SevenNet-0 (machine-learned potential) predicts that monoclinic TiNbO$_4$ (C2/m, no. 12) has a Hill shear modulus of 35.25 GPa, a Young's modulus (Voigt–Reuss–Hill average) of 98.29 GPa, a polycrystalline Poisson's ratio ν (Hill average) of 0.394, an isotropic aggregate V$_P$ of 6.874 km/s, an isotropic aggregate V$_S$ of 2.872 km/s and an elastic Debye temperature θ$_D$ of 408.6 K.
DFT-PBEsol gives ZnN2O6 (Pa-3) (-1.6% uniaxial strain along [110]) a density ρ of 3.002 g/cm3, a mean nearest-neighbour distance of 1.352 Å, a shortest O nearest-neighbour distance of 1.257 Å, a distance from oxygen to the furthest atom in its first coordination sphere of 1.260 Å and a mean ε$_{trans}$ of 0.575 %.
DFT (r2SCAN) gives cubic MoO$_2$ (Pa$\bar{3}$, no. 205) (using the RuO$_2$ cell parameters) a mean nearest-neighbour distance of 1.982 Å and a mean distance between the molybdenum site and the 6 closest atoms of 1.982 Å.
DFT (LDA) gives InAl5As4P2 (P3m1) (at 4 GPa) a calculated minimum direct band gap of 1.650 eV.
DFT-PBEsol predicts that HfTiCoIn (P4mm) has a density of states N(E) averaged over approximately E$_F$ ± 0.2 eV of 1.247 states/eV per atom, a Fermi velocity averaged over the Fermi surface of 1.915 10⁵ m/s, a spin polarization near the Fermi level of -7.92 % and a largest local spin magnetic moment μ$_{spin}$ of 0.379 μ_B.
DFT (LDA) predicts that monoclinic PbF$_4$ (C2/c, no. 15) (remark: doubtful: it includes the strain energy of another functional's geometry) has an E$_f$ of -2.07 eV atom⁻¹. As measured, PbF4 (I4/mmm) has a formation enthalpy of -222.3 kcal/mol (single crystal, 298 K).
r2SCAN+rVV10 predicts that MnCo3Pt2Ni2 (P-4m2) (at 4 GPa) has a density of states N(E) averaged over approximately E$_F$ ± 0.2 eV of 0.562 states/eV per atom, a spin polarization near the Fermi level of -50.79 % and a largest local spin magnetic moment μ$_{spin}$ of 3.728 μ_B.
DFT (r2SCAN) predicts that orthorhombic SrAg$_2$Pt (Cmcm, no. 63) has a density of states N(E) averaged over approximately E$_F$ ± 0.2 eV of 0.306 states/eV per atom.
LDA (VWN) gives tetragonal MnCo$_2$Pt$_9$ (P4/mmm, no. 123) a magnetic moment of 0.81 Bohr magnetons per atom.
DFT-PBEsol gives orthorhombic Sr$_4$PdAu$_3$ (Pmm2, no. 25) (under uniaxial strain of -0.75% in the [001] direction) a strain energy per atom of 0.293 meV atom⁻¹ and an applied uniaxial stress (σ > 0 for tension) of -0.401 GPa.
MACE-MPA-0 (machine-learned potential) predicts that orthorhombic BaSnBi$_2$ (Cmcm, no. 63) ((100) in-plane biaxial strain of +2%) has a strain energy per atom of 2.286 meV atom⁻¹ and an average in-plane normal stress (+ tensile, − compressive) of 0.508 GPa.
DFT-PBEsol gives rhombohedral CsIO$_3$ (R3m, no. 160) (remark: doubtful: two programs disagree under PBEsol) an effective mass of electrons of 0.52 m₀.
PBEsol+SOC gives ZnFeIr2 (Fm-3m) a magnetic moment of 1.00 Bohr magnetons per atom.
BEEF-vdW predicts that tetragonal LaAgIn$_2$Al (I$\bar{4}$m2, no. 119) has a mean atomic volume of 25.1 Å3/atom.
hybrid DFT (HSE06) gives monoclinic Sr$_4$MgZn$_3$Ge$_4$ (C2/m, no. 12) a calculated band gap E$_g$ of 0.00 eV.
DFT (r2SCAN) gives monoclinic PdPtB (P2/m, no. 10) ((001) in-plane biaxial strain of +1.5%) a density of states N(E) averaged over approximately E$_F$ ± 0.2 eV of 0.264 states/eV per atom, a strain energy per atom of 3.258 meV atom⁻¹ and an average in-plane normal stress (+ tensile, − compressive) of 2.443 GPa.
SevenNet-0 (machine-learned potential) gives monoclinic HfAl$_2$F$_8$ (C2/m, no. 12) ((010) in-plane biaxial strain of -2%) a mean atomic volume of 13.4 Å3/atom.
hybrid DFT (HSE06) predicts that monoclinic Sc$_2$O$_3$ has a calculated band gap E$_g$ of 5.26 eV. Experimentally, Sc2O3 (Ia-3) has a band gap of 6.3 eV.
LDA (VWN) gives tetragonal CdCoO$_2$ (P4/mmm, no. 123) a magnetic moment of 0.75 Bohr magnetons per atom.
DFT-PBEsol gives tetragonal Ni$_4$Ru$_5$Cu (P4/mmm, no. 123) an E$_f$ of 0.21 eV atom⁻¹.
PET-OMat-S (machine-learned potential) predicts that tetragonal Pd$_6$SbTe$_2$ (I4mm, no. 107) (at p = 10 GPa) has a mean atomic volume of 17.9 Å3/atom.
rVV10 gives orthorhombic C$_5$H$_5$Br$_2$N (Pca2$_1$, no. 29) (at p = 6 GPa) a mean atomic volume of 10.5 Å3/atom. In the lab, C5H5Br2N (Pca21) at ambient pressure shows a volume of 13.58 Å³/atom (297 K, diffraction).
SevenNet-0 (machine-learned potential) gives tetragonal Ir$_3$CuAl$_4$ (I4/mmm, no. 139) (I4/mmm atomic arrangement with 50% mixed pairs) a bulk modulus of 186 GPa.
HSE06+D3 gives triclinic C$_{14}$H$_{10}$N$_4$O$_4$ (P$\bar{1}$, no. 2) (at p = 1 GPa) a unit cell dimension a of 3.606 Å, a unit-cell parameter b of 7.402 Å, a c-axis length of 12.09 Å, a density ρ of 1.583 g/cm3, a mean nearest-neighbour distance of 1.138 Å and a shortest H nearest-neighbour distance of 1.055 Å. When C14H10N4O4 (P-1) is measured, a = 3.684, b = 7.582, c = 12.451 Å (single crystal, 298 K, single-crystal X-ray diffraction, on the paper's own axes).